Task: estimate the r²SCAN result for tetragonal BeLi2Br4 (beryllium lithium bromide) (I-42m).
Answer: average volume per atom 26 Å³ per atom

Task: estimate the LDA result for chalcopyrite TlCuSe2.
Answer: average volume per atom 25 Å³ per atom
Experiment gives it a volume of 24.81 Å³/atom (diffraction).

Task: estimate the PBEsol result for KNaRb2Se2 (P4mm).
Answer: calculated minimum direct band gap 1.469 eV

Q: What does HSE06 give for marcasite-type RuN2 (+4.5% strain along the [001] axis, no transverse cell relaxation)?
A: The near-Fermi-level density of states (DOS, window half-width ≈ 0.2 eV) is 0.210 states/eV per atom, the energy difference ΔE with respect to the unstrained lattice is 23.25 meV atom⁻¹ and the uniaxial stress (tension positive) is 18.46 GPa.